DFT results

At the r2SCAN+SOC level, neutral antisite Pd on the Cu sublattice in Pd2CuIn (No. 139) (32 atoms/cell) shows a density of states N(E) averaged over approximately E_F ± 0.4 eV of 0.263 states/eV per atom. At the r2SCAN+SOC level, Ge at the In position (10-fold site) in BaRh2In9 (No. 191) (1/18 substitution) shows a density of states N(E) averaged over approximately E_F ± 0.4 eV of 0.303 states/eV per atom. According to r²SCAN, TiCoNiCu (No. 216) has a density of states N(E) averaged over approximately E_F ± 0.4 eV of 0.546 states/eV per atom. According to r2SCAN+SOC, CsRbTe3(1 1 0) (No. 36) (20.5 Å thick film) (remark: doubtful: it includes the strain energy of another functional's geometry) has a specific surface energy of 0.2 J m-2. According to LDA, the (110) surface of ScPt2Si (Cmcm) (3.4 Å film) (remark: doubtful: it includes the strain energy of another functional's geometry) has a specific surface energy of 1.8 J m-2. According to N12-SX, Fr2KAlCl6(1 1 0) (No. 225) (11.2 Å thick film) has a calculated bandgap energy of 5.2 eV. According to r²SCAN, a neutral vacant Ga site in In3Ga2N5 (No. 44) (30 atoms/cell) has a M_tot per cell of 3 μ_B. According to vdW-DF-cx, Ag3TeS3 (No. 11) has a density of states N(E) averaged over approximately E_F ± 0.4 eV of 0.227 states/eV per atom. According to HSE06, Bi at the Si position (next to 4 Hf, 4 Nb and 1 Zr) in HfZrNb2Si2 (No. 107) (1/10 substitution) has a ΔE_sub of 1.9 eV. According to HISS, the (110) surface of TlPS3 (Immm) (20.5 Å film) (remark: doubtful: the k-points may have missed a band edge, or a crossing of bands) has a calculated lowest direct bandgap of 3.390 eV. According to GGA-PBEsol, a neutral vacant Ta site (site 3 of 3) in Ta5Cr (No. 65) (24 atoms/cell) has a density of states N(E) averaged over approximately E_F ± 0.4 eV of 1.181 states/eV per atom. At the GGA-PBEsol level, Fe6Pt3PdNi2 (No. 123) shows an a-axis length of 2.635 Å and a lattice parameter c of 21.72 Å. At the HSE06 level, magnesium bismuthide(0001) (No. 167) (17.2 Å thick film) shows an electron affinity of 4.6 eV. At the HISS+SOC level, K2MgGeS4(1 0 0) (No. 5) (7.1 Å thick film) shows an electron affinity of 1.3 eV. According to HSE06, Na at the Zr position in HfZrAg (No. 107) (1/9 substitution) has a ΔE_sub of 2.4 eV. According to HSEsol, Ir at the Al position in chalcopyrite copper aluminum diselenide (1/10 substitution) (remark: doubtful) has a calculated largest energy gap near the Fermi level of 0.382 eV and a calculated electronic gap between occupied and empty levels of 0.382 eV. Experimentally, undoped CuAlSe2 (chalcopyrite, I-42d) has a band gap of 2.67 eV (298 K). According to r²SCAN, the (010) surface of V5Ni (Cmmm) (12.0 Å film) has an electron work function of 4.7 eV. At the MACE-MPA-0 (machine-learned potential) level, the (10-10) surface of Mn2ZnC (P63/mmc) (12.2 Å film) shows a specific surface energy of 2.3 J m-2. At the r²SCAN level, a neutral Te vacancy in Sc5Ga2Te (Fmmm) (32-atom cell) shows a mean outward displacement of first-shell atoms from the defect site of -0.045 Å and a greatest distance moved by any host atom of 0.603 Å. According to GGA-PBEsol, CuBS2 (I-42d) has a calculated bandgap energy of 1.6 eV. In the lab, it shows an optical gap of 3.61 eV (at an unstated temperature, by diffuse reflectance, on a powder). At the r2SCAN+D3(BJ)-ATM level, a neutral vacant Al site in Ca2AlGeP (No. 11) (30 atoms/cell) (remark: doubtful: the moment doesn't fit the electron count, so bands are partly filled on this k-mesh) shows a M_tot per cell of 0.557 μ_B and a largest local spin magnetic moment μ_spin of 0.181 μ_B. At the GGA-PBEsol level, a neutral Se vacancy (site 1 of 2) in Sn5HgSe6 (C2/m) (36-atom cell, from the pure elements) shows an energy of formation of 0.6 eV. According to r²SCAN, a neutral vacant C site (next to 6 Mo) in TaWMo2C4 (No. 156) (supercell size: 32 atoms, reference: pure elements) has an energy of formation of 2.0 eV. According to HSE06, a neutral vacant Sn site in La5CoSn (No. 123) (supercell size: 28 atoms, reference: pure elements) (remark: doubtful: it includes the strain energy of another functional's geometry) has an energy of formation of 3.5 eV.